Simulation summary

| Crystal | Symmetry | System | Theory | Result | experimental value |
|---|---|---|---|---|---|
| Co4Ga3Al | R-3m | at 6 GPa | DFT (r2SCAN) | lattice parameter a 3.977 Å; lattice constant c 19.48 Å; density 8.809 g/cm³; average distance from each atom to its closest neighbor 2.425 Å; min. Co–1NN distance 2.416 Å; maximum first-shell bond length around cobalt 2.457 Å | - |
| Fe5Pt4Ni4 | I4/m | at 8 GPa | DFT-PBEsol | lattice parameter a 9.316 Å; lattice constant c 3.584 Å; density 13.82 g/cm³; average distance from each atom to its closest neighbor 2.498 Å; min. Pt–1NN distance 2.506 Å; maximum first-shell bond length around platinum 2.696 Å | - |
| YPdAu₄ | R3m | - | DFT (r2SCAN) | lattice parameter a 5.436 Å; lattice constant c 13.33 Å; density 14.36 g/cm³; average distance from each atom to its closest neighbor 2.864 Å; shortest distance between gold and a neighbouring atom 2.711 Å | - |
| MoP₂ | Cmc2₁ | 12 GPa | DFT (r2SCAN) | lattice parameter a 3.093 Å; cell length b 11.03 Å; lattice constant c 4.893 Å; density 6.283 g/cm³; average distance from each atom to its closest neighbor 2.233 Å; min. Mo–1NN distance 2.444 Å | MoP2 (Cmc21): a = 3.13, b = 11.12 Å (single crystal, single-crystal X-ray diffraction, on the paper's own axes) |
| Sc₂ZrNiCu₂Al₃ | Amm2 | +2.25% biaxial strain parallel to (100) | DFT (r2SCAN) | lattice parameter a 3.433 Å; cell length b 12.25 Å; lattice constant c 7.014 Å; density 5.041 g/cm³; average distance from each atom to its closest neighbor 2.599 Å; min. Sc–1NN distance 2.738 Å | - |
| V₄CoNi₃Si₄ | Pmm2 | 4 GPa | DFT (r2SCAN) | lattice parameter a 3.778 Å; cell length b 3.783 Å; lattice constant c 11.00 Å; density 5.822 g/cm³; average distance from each atom to its closest neighbor 2.295 Å; min. V–1NN distance 2.275 Å | - |
| hR24-WB₃ | - | - | DFT (r2SCAN) | lattice parameter a 5.200 Å; lattice constant c 9.385 Å; density 9.803 g/cm³; average distance from each atom to its closest neighbor 1.871 Å | - |
| Mg3In2O6 | R3m | - | hybrid DFT (HSE06) | lattice parameter a 3.421 Å; lattice constant c 41.40 Å; density 4.732 g/cm³; average distance from each atom to its closest neighbor 1.999 Å | - |